Calculated properties

ThCs2I6 (P-3m1) by MACE-MPA-0 (machine-learned potential) => formation energy per atom -1.6 eV/atom
AlPtLi2 (F-43m) by r2SCAN+SOC => density of states N(E) averaged over approximately EF ± 0.2 eV 0.316 states/eV per atom, average band velocity magnitude at EF 8.830 10⁵ m/s
BiCuS2 (R-3m) by HSE06 hybrid DFT => theoretical Eg (direct) 2.413 eV; vs measured: BiCuS2 (Pnma): band gap 1.65 eV
Ag3PtMg2O6, (010) thin film, ~14 Å thick ({11-20} of the parent hexagonal lattice), outermost Mg replaced by Ba by HSE06 hybrid DFT => density of states N(E) averaged over approximately EF ± 0.2 eV 0.375 states/eV per atom
Ir8ZrY3 (Cm) by DFT-LDA (remark: doubtful: the average over energy may be far from the value at the Fermi level itself, and can even change the other way) => density of states N(E) averaged over approximately EF ± 0.4 eV 0.742 states/eV per atom
Cu4Sc3Si2 (P-62m), Cu_{Si}⁰, 27-atom host supercell, chemical potentials taken from the elemental phases by HSE06 hybrid DFT (remark: doubtful: it includes the strain energy of another functional's geometry) => formation energy E_f 2.0 eV
Tl2SrO2 (R-3m), two-dimensional crystal, 2-layer by HSE06+D3 => average nearest-neighbor distance 2.546 angstrom, thickness d from the bottommost to the topmost atom 15.22 angstrom, mean interlayer distance 9.284 angstrom
Lu2O2S (P-3m1) by r2SCAN meta-GGA => length of lattice vector a 3.700 angstrom, lattice parameter c 6.479 angstrom; vs measured: a = 3.708 Å (powder XRD)
AgSi2As3 (Cc) by r2SCAN meta-GGA => Debye temperature from elastic constants 318.2 K
V2AgScO7 (C2), W_{V}, 1/6 substitution by WC (remark: doubtful: it includes the strain energy of another functional's geometry) => substitution energy 2.1 eV
w-boron nitride (P6_3mc), Cr_{B}, 1/24 substitution by HSE06+SOC (remark: doubtful) => theoretical largest energy gap near the Fermi level 2.075 eV; vs measured: undoped BN (hexagonal (α-BN), P63/mmc): band gap 6.0 eV (approximate)
Sn4AuCo (P4/mmm) by PET-OMat-S (machine-learned potential) => formation energy per atom -0.1 eV/atom
W2Ta5 (R-3m) by DFT (PBEsol) (remark: without LO-TO splitting) => highest-frequency Γ mode without LO–TO splitting 186 cm⁻¹
Ca2Ir2GaSi (P4mm), Na substituting for Ca (8-fold site), 1 in 8 by HSE06 hybrid DFT => substitution energy 0.9 eV
SiTe (R-3m), sheet, 3 layers by DFT-LDA => density of states N(E) averaged over approximately EF ± 0.2 eV 0.125 states/eV per atom
SnMnSe4, Se_{Sn}⁰ in a sheet, 36-atom host supercell, chemical potentials taken from the elemental phases by MACE-MPA-0 (machine-learned potential) => formation energy E_f 1.4 eV
Bi2SrBa3S (Immm) by SOGGA => formation energy per atom -1.2 eV/atom
InAuZr (F-43m), (110) surface, 15.9-Å-thick slab by r2SCAN+SOC => WF 4.1 eV
Au8Pd4Ca (C2/m), Au_{i}⁰, 26-atom host supercell by HSE06 hybrid DFT => density of states N(E) averaged over approximately EF ± 0.4 eV 0.264 states/eV per atom
Cu8Ag (R-3) by DFT (PBEsol) => formation energy per atom 0.0 eV/atom
Hf2CSb (P6_3/mmc), (11-20) surface, 6.8-Å-thick slab by r2SCAN+SOC => density of states N(E) averaged over approximately EF ± 0.2 eV 0.441 states/eV per atom
Cd4HgS4Se (Cm), (010) surface, 8.3 Å film by SOGGA => E_vac − E_CBM 4.4 eV
HgLi4P2 (R-3m), Mn_{Li} (6-fold site), 1/16 substitution by DFT-LDA => theoretical energy separation between the highest filled and lowest empty states 0.000 eV
BiCaKI6 (P312), (11-20) surface, 7.9-Å-thick slab by HSE12s => ionization potential (IP) 7.0 eV